First-principles data

* CaO2 (Pa-3): DFT-HSE06 atomic volume 13.3 A^3/atom
* orthorhombic Pt₅Ga₃ (#55): DFT-r2SCAN atomic volume 14.9 A^3/atom [experiment: Pt5Ga3 (Cmmm): volume = 14.74 Å³/atom (diffraction)]
* LiSn2Cl5 (P1), +1% biaxial strain in the (001) plane: DFT-PBEsol atomic volume 27.1 A^3/atom
* hexagonal Nb₃AlN₂ (#194), biaxially strained by -3% in the (0001) plane: DFT-HSE06 atomic volume 12.7 A^3/atom
* clausthalite (lead(II) selenide), pressure: 2 GPa: DFT-HSE06 atomic volume 28.3 A^3/atom [experiment: PbSe (Fm-3m) at ambient pressure: volume = 28.71 Å³/atom (diffraction)]
* tetragonal NaTl₂TaSe₄ (#121): DFT-r2SCAN atomic volume 29.8 A^3/atom
* tetragonal Sr₂FeO₃Cl (#129): rev-vdW-DF2 atomic volume 15.6 A^3/atom [experiment: volume = 15.72 Å³/atom (diffraction)]
* Zr4NO (I41md): DFT-PBEsol atomic volume 15.7 A^3/atom